Computed values

[PBE+SOC] D022 tantalum trialuminide, pressurized to 8 GPa: density of states within about 0.2 eV of the Fermi level = 0.134 states/eV per atom
[PBE] boron nitride, 2D sheet: electron affinity = 1.15 eV
[PBE] Cu2WS2Se2, 2D sheet: computed smallest direct gap = 1.744 eV
[PBE] Mo6PtAl in Pm-3 (remark: doubtful: it includes the strain energy of another functional's geometry): formation energy = -0.18 eV/atom
[r2SCAN] YScInN3 in I4mm, tetragonal: computed band gap = 1.06 eV
[PBE+D3(BJ)] Zn8S5Se3 in P3m1, trigonal: hole mass (harmonic mean over directions) = 0.408 m_e
[PBE] wurtzite magnesia, ε_[1-100] = -2.4%, uniaxial: energy relative to the unstrained cell = 2.666 meV/atom, uniaxial stress, positive in tension = -2.868 GPa
[r2SCAN+D3(BJ)] bismuth telluride chloride in P63mc, hexagonal, ε_[0001] = +1.5%, uniaxial: electron effective mass = 0.21 m_e [experiment: BiTeCl (P63mc): electron mass = 0.2 m_e (doped, in the basal plane, Shubnikov-de Haas oscillations)]
[r2SCAN] Tl3NSe3 in R3m, rhombohedral: formation energy = 0.05 eV/atom
[PBE+U] BaMn2As2O10 in Fddd: magnetic moment = 0.40 μB/atom
[PET-OMAD-S (machine-learned potential)] Ag5CdGe2 in Pmm2, orthorhombic: lowest optical phonon at the zone centre (negative if imaginary) = 46.37 cm⁻¹
[PET-MAD-S 1.6 (machine-learned potential)] Hf2InC MAX phase in P63/mmc: volume = 17.5 Å³/atom
[MACE-MPA-0 (machine-learned potential)] ReNiSb in F-43m, cubic (remark: without LO-TO splitting): highest zone-center phonon = 207 cm-1
[MACE-MPA-0 (machine-learned potential)] HfWV2S8 in P2/m: bulk modulus = 61 GPa
[GFN1-xTB (tight binding)] zinc-blende lead(II) selenide: volume = 36.7 Å³/atom [experiment: PbSe (Fm-3m): volume = 28.67 Å³/atom (298 K, diffraction)]
[PBEsol] iron diboride in Pnma, orthorhombic, +2% (010) biaxial strain: lowest optical phonon at the zone centre (negative if imaginary) = 245.6 cm⁻¹
[MACE-MPA-0 (machine-learned potential)] HfWCN in R3m, rhombohedral, pressurized to 15 GPa: volume = 10.6 Å³/atom
[PBEsol] Pb4SSe3 in P4/mmm, tetragonal: volume = 27.6 Å³/atom
[PW91+SOC] HfNb2TiC4 in C2/m, monoclinic: density of states within about 0.2 eV of the Fermi level = 0.328 states/eV per atom
[rigid-ion Morse (force field)] Mg3ZnO4 in Cmmm, orthorhombic, +2.4% (001) biaxial strain: volume = 9.7 Å³/atom
[AM05] MgPbHfTiO6 in F-43m, cubic (remark: without LO-TO splitting): highest zone-center phonon = 872 cm-1
[PBE+D3(BJ)] ZrPtS2Se2 in P2/m, monoclinic: formation energy = -0.88 eV/atom
[PBE] FeNi2 in Cmmm, -0.75% biaxial strain in the (100) plane: magnetic moment = 1.34 μB/atom [experiment: unstrained FeNi2 (alloy, Fm-3m): saturation moment per atom = 1.444 μB (2 K, SQUID)]
[PBEsol] Mn3NiF8 in P-42m: volume = 11.4 Å³/atom